Simulation summary

CaLa2Y [No. 166] by r²SCAN -> 11 component of the elastic stiffness tensor in Voigt notation 49.3 GPa, 12 component of the elastic stiffness tensor in Voigt notation 15.4 GPa, 13 component of the elastic stiffness tensor in Voigt notation 7.7 GPa, 33 component of the elastic stiffness tensor in Voigt notation 54.7 GPa, 44 component of the elastic stiffness tensor in Voigt notation 14.6 GPa, 14 component of the elastic stiffness tensor in Voigt notation 9.2 GPa
Au3InSn2 [No. 139] by r²SCAN -> electronic density of states N(EF) with SO coupling 0.41 per eV per atom
GeMnPd [No. 189] by r²SCAN + SOC -> MAE per unit volume 0.84 MJ/m³, E_MCA 0.24 meV per magnetic atom, anisotropy field 2.3 T, magnetic hardness parameter κ 1.11, upper limit of the energy product 170 kJ/m³, spin magnetization μ₀M 0.92 T [observed: net moment 1.17 μB/atom (at 6 K)]
Ba2CeCs3O6 [No. 12] by r²SCAN -> DOS at EF 0.78 per eV per atom
C2PSiV4 [No. 187] by r²SCAN -> reflection dip wavelength λ_dip 410 nm, reflectivity at the dip wavelength 42 %
AlHf3O [No. 63] by r²SCAN -> Re εr at 633 nm wavelength 3.2, imaginary dielectric function ε2(633 nm) 16
AsGaS3Se [No. 1] by r²SCAN+rVV10 -> CBM effective mass 0.72 mₑ
CsKBiO3 [C2/c] by r²SCAN -> Bi–O nearest-neighbor distance 2.06 Å, K–O nearest-neighbor distance 2.58 Å, Cs–O nearest-neighbor distance 3.22 Å
C10H10ClN3O2S [P-1] by r²SCAN+rVV10 -> calculated smallest valence-to-conduction band separation at the same k-point 1.98 eV
ClF2H3K6 [No. 12] by r²SCAN + SOC -> spin-splitting energy ΔE (VB) 0.00 meV, coefficient α of the SOC-induced valence-band spin splitting 0.00 eV Å, conduction-band spin splitting Δc 0.00 meV, linear spin-splitting coefficient of the conduction band 0.00 eV Å
Rb2LiVTe4 [Fddd] by r²SCAN+rVV10 -> Rb 4p orbital occupancy per atom 6.0, band center ε_4p − E_VBM of occupied Rb states -11.14 eV, V 3d orbital occupancy per atom 3.8, band center ε_3d − E_VBM of occupied V states -1.94 eV, Te 5s orbital occupancy per atom 1.8, band center ε_5s − E_VBM of occupied Te states -10.25 eV
SrLa2AlO [P4/mmm] by r²SCAN+rVV10 -> La 5d orbital occupancy per atom 2.1, occupied La 5d band center relative to the Fermi level -1.80 eV, La 4f orbital occupancy per atom 0.1, occupied La 4f band center relative to the Fermi level -2.53 eV, Al 3p orbital occupancy per atom 2.6, occupied Al 3p band center relative to the Fermi level -1.20 eV
CrN [No. 71] by r²SCAN -> bulk-to-shear modulus ratio 1.38, longitudinal elastic wave velocity (vl) 9.22 km/s, vt 5.59 km/s, mean sound speed 6.18 km/s, Debye temperature 889 K, minimal lattice thermal conductivity (k_min) 2.6 W/m·K
NbRh4In3 [I4/mmm] by r²SCAN -> average QTAIM atomic volume of Nb 13.0 Å^3, average QTAIM atomic volume of Rh 18.0 Å^3, average QTAIM atomic volume of In 15.3 Å^3
AlIr2Ni2Ti2Zn [No. 115] by r²SCAN -> magnitude of CQ(Zn) 0.548 MHz, highest nuclear quadrupole resonance frequency of zinc 0.164 MHz, EFG Vzz (Al) 0.51 ×10²¹ V/m², EFG asymmetry parameter η at the Al site 0.00, magnitude of CQ(Al) 1.80 MHz, highest nuclear quadrupole resonance frequency of aluminum 0.541 MHz
CCl13Cs4Sc6 [No. 141] by r²SCAN+rVV10 -> volume per atom 24.7 Å³/atom